SnPt2S2Te3Se, two-dimensional crystal, uniaxially strained by -1.2% along a shortest lattice vector by r²SCAN → calculated VBM–CBM gap 1.33 eV
GeSi3 [C2/m], pressure: 2 GPa by GGA-PBEsol → calculated VBM–CBM gap 0.38 eV
cubic double perovskite Ba2CaMoO6, (001) biaxial strain, ε = -1.5% by HSE06@PBE → calculated VBM–CBM gap 3.86 eV
cubic caesium lead fluoride [Pm-3m], (001) biaxial strain, ε = -0.75% by HSE06@PBE → calculated VBM–CBM gap 3.54 eV
silicon(IV) oxide [P1], (001) biaxial strain, ε = +0.5% by HSE06@PBE → calculated VBM–CBM gap 7.48 eV [measured: unstrained SiO2 (amorphous, fused silica): band gap 8.9 eV]
InGaN2 [R3m] by GGA-PBEsol → calculated VBM–CBM gap 0.18 eV [measured: In0.5Ga0.5N (alloy, wurtzite, P63mc): band gap 1.75 eV (film, 295 K, optical absorption)]
TiGe2O6 [C222] by GGA-PBE → calculated VBM–CBM gap 4.05 eV
hexagonal boron nitride by GW (G0W0 from PBE) → calculated VBM–CBM gap 5.09 eV [measured: band gap 6.4 eV (hexagonal, approximate)]
Lu4TiO4Se4 [C2/m] by GGA-PBE (remark: doubtful: the gap is so narrow that the bands may be crossed or inverted) → calculated VBM–CBM gap 0.11 eV
GeSiN2O [P2_1] by r²SCAN → calculated VBM–CBM gap 4.43 eV
Co3NiSi8 [R-3m], ε_biax = +2% in the (10-10) plane, all other strains zero by GGA-PBE → calculated VBM–CBM gap 0.00 eV
WMoTe4 [P-6m2], (0001) biaxial strain, ε = +1.5% by LDA → calculated VBM–CBM gap 0.68 eV
HgZnSSe [R3m], (0001) biaxial strain, ε = +3% by r²SCAN → calculated VBM–CBM gap 0.52 eV
Mg3ZnO4 [Cmmm] by HSE06@PBE → calculated VBM–CBM gap 5.29 eV
ScMnNi2P2 [Pmn21], +3% biaxial strain in the (001) plane by GGA-PBEsol → calculated VBM–CBM gap 0.00 eV
CoCuSi2 [Pmc2_1], (001) biaxial strain, ε = -1% by r²SCAN → calculated VBM–CBM gap 0.00 eV